First-principles data

We ran HSE06@PBE on β-germanium(IV) nitride (P6_3/m) (+1% (0001) biaxial strain, out-of-plane dimension fixed) and found that its calculated energy band gap is 3.3 eV.
We ran PW91 on NiAs-type molybdenum mononitride (-0.75% [1-100] uniaxial strain) and found that its calculated energy band gap is 0.0 eV. When unstrained MoN (hexagonal, ordered, P63mc) is measured, the band gap is 0 eV (a metal, no gap).
We ran HSE06@PBE on wurtzite zinc(II) oxide (P6_3mc) and found that its calculated energy band gap is 2.7 eV. Experiment gives it a band gap of 3.2 eV (bulk).
When antifluorite dimagnesium stannide (at a pressure of 3 GPa) is calculated with DFT-PBE, the calculated energy band gap is 0.0 eV. Experiment gives Mg2Sn (Fm-3m) at ambient pressure a band gap of 0.35 eV (an indirect gap, extrapolated to 0 K).
We ran GFN1-xTB (tight binding) on SiGe (Imm2) (-1.5% biaxial strain in the (100) plane) (remark: doubtful: the gap is so narrow that the bands may be crossed or inverted) and found that its calculated energy band gap is 0.1 eV. Experimentally, Si0.5Ge0.5 (alloy, amorphous) has an optical gap of 1.43 eV (film, hydrogenated a-Si,Ge:H, about 50 at.% Ge, magnetron sputtered, Tauc plot).
We ran r2SCAN+rVV10 on Sn2S3Se (Cm) (at a pressure of 6 GPa) and found that its calculated energy band gap is 0.8 eV.
When Co2PtCuAl2 (P-4m2) is calculated with SCAN, the calculated energy band gap is 0.0 eV.
We ran DFT-r2SCAN on W2Ti2SeTe7 (P3m1) and found that its calculated energy band gap is 0.0 eV.
When c-zirconium oxide is calculated with DFT-PBEsol, the calculated energy band gap is 3.3 eV. Measurements on it find a band gap of 5.8 eV (cubic fluorite, indirect).
We ran PW91 on VTaO4 (Cmmm) (+1% (100) biaxial strain) and found that its calculated energy band gap is 0.0 eV.
We ran DFT-PBEsol on a sheet of Mn2AsPSe6 and found that its calculated energy band gap is 0.0 eV.
We ran DFT-HSE06 on In4Se3S (R3m) (-2.4% (0001) biaxial strain) and found that its calculated energy band gap is 1.2 eV.
When VMn2AlO6 (R3) is calculated with BLYP (remark: not the ground state), the calculated energy band gap is 0.0 eV.
We ran PBE+D3(BJ) on Sb2OSe2 (P4/nmm) (-3% [100] uniaxial strain) and found that its calculated energy band gap is 0.0 eV.
When alpha-tungsten monoboride (I4_1/amd) (-3% (001) biaxial strain, out-of-plane dimension fixed) is calculated with DFT (LDA), the calculated energy band gap is 0.0 eV. Measurements on unstrained WB (I41/amd) find a band gap of 0 eV (a metal, no gap).
When Al3AsSb2 (P3m1) (-1.5% (11-20) biaxial strain) is calculated with DFT (LDA), the calculated energy band gap is 0.5 eV.
When alpha-quartz silicon dioxide is calculated with rSCAN, the calculated energy band gap is 6.2 eV. Experiment gives it a band gap of 9.0 eV (quartz, approximate).
We ran DFT-PBEsol on Mg2Zn3O5 (R3m) (at a pressure of 4.5 GPa) and found that its calculated energy band gap is 1.3 eV. As measured, Zn0.6Mg0.4O (alloy, wurtzite, P63mc) has an optical gap of 4.35 eV (film, 298 K, direct-gap plot, excitonic edge, barrier layer, optical transmittance).
We ran DFT (LDA) on InAlBi2 (P-4m2) (+2.4% (001) biaxial strain, out-of-plane dimension fixed) and found that its calculated energy band gap is 0.0 eV.
When Hf3TiN4 (R-3m) (+0.8% (10-10) biaxial strain) is calculated with DFT-PBE, the calculated energy band gap is 0.0 eV.
When Li2MgPb (Fm-3m) (on the lattice of Li2CdPb) is calculated with DFT (LDA), the calculated energy band gap is 0.0 eV.
We ran rSCAN on HfZr3O8 (Amm2) (-1% biaxial strain in the (010) plane) and found that its calculated energy band gap is 4.6 eV.
When LiAlZr2O6 (P4/mmm) is calculated with DFT (LDA), the calculated energy band gap is 0.0 eV.
When ZrTi3N4 (Pm-3m) (+2% [001] uniaxial strain) is calculated with DFT-r2SCAN, the calculated energy band gap is 0.0 eV.